Calculated properties

| formula | space group | theory | high-frequency dielectric constant ε∞ (r2SCAN) | measured |
|---|---|---|---|---|
| S2 Si1 | P21/c | DFT-r2SCAN | 4.36 | - |
| La1 O6 Sb1 Ti1 | P2/m | DFT-r2SCAN | 4.15 | - |
| BiGaO3 | Pcca | DFT-r2SCAN | 4.77 | - |
| Rb2 S4 Se1 Th1 Zn2 | Cmcm | DFT-r2SCAN | 4.40 | - |
| Ga2 S3 | C2221 | DFT-r2SCAN | 5.77 | Ga2 S3 (γ, F-43m): electronic permittivity = 5.8 (298 K, infrared reflectivity) |
| Al4 As4 Pt1 Zn1 | I-4 | DFT-r2SCAN | 14.34 | - |
| hexagonal GaS | - | DFT-r2SCAN | 5.52 | electronic permittivity = 7.2 (in the basal plane, at 295 K, by far-infrared transmission, on a single crystal) |
| Na2LiAgO2 | Ibam | DFT-r2SCAN | 3.88 | - |
| As4S4 | C2/c | DFT-r2SCAN | 5.94 | - |
| Cu2 Nb2 O2 Rb3 Te6 Tl1 | P21 | DFT-r2SCAN | 5.46 | - |
| Cs2 Sn1 Te4 Zr1 | P2/c | DFT-r2SCAN | 10.07 | - |
| Ag2 Ga1 La1 S4 | I222 | DFT-r2SCAN | 7.73 | - |
| Ge1 Se2 | P21/c | DFT-r2SCAN | 6.16 | - |
| BaPaTaO6 | P312 | DFT-r2SCAN | 3.76 | - |
| B7 F2 N5 O2 | P21 | DFT-r2SCAN | 2.83 | - |
| HgCdBe3Se5 | C2221 | DFT-r2SCAN | 6.69 | - |
| O5 Tl2 Zr1 | Pnma | DFT-r2SCAN | 5.97 | - |
| Mg1 Mo1 O6 Te1 | P21212 | DFT-r2SCAN | 4.23 | - |
| Bi1 Hg2 K12 Te5 | R-3m | DFT-r2SCAN | 4.26 | - |
| chalcopyrite CuGaTe2 | I-42d | DFT-r2SCAN | 11.53 | electronic permittivity = 8 (298 K, from refractive index squared) |
| Cd1 Hg2 S3 | Cmc21 | DFT-r2SCAN | 7.96 | - |
| Co1 Si1 Te1 | P21/c | DFT-r2SCAN | 22.45 | - |
| AgTaF8 | Cmcm | DFT-r2SCAN | 2.88 | - |
| As1 Se2 | P21/c | DFT-r2SCAN | 10.43 | - |
| ordered Hg0.2Cd0.8S | R3m | DFT-r2SCAN | 6.19 | - |
| Cd1 S1 | P63/mmc | DFT-r2SCAN | 7.86 | Cd1 S1 (P63mc): electronic permittivity = 5.3 |
| RbAg2VSe3S | P1 | DFT-r2SCAN | 4.98 | - |
| ordered In0.5Al0.5Sb | I-42d | DFT-r2SCAN | 12.02 | - |
| Li1 Na1 O4 W1 | P4122 | DFT-r2SCAN | 2.93 | - |
| TlGaO3 | Pnma | DFT-r2SCAN | 5.94 | - |
| In1 S2 Y1 | R-3m | DFT-r2SCAN | 7.65 | - |
| ordered CaSe0.5S0.5 | P-6m2 | DFT-r2SCAN | 4.81 | - |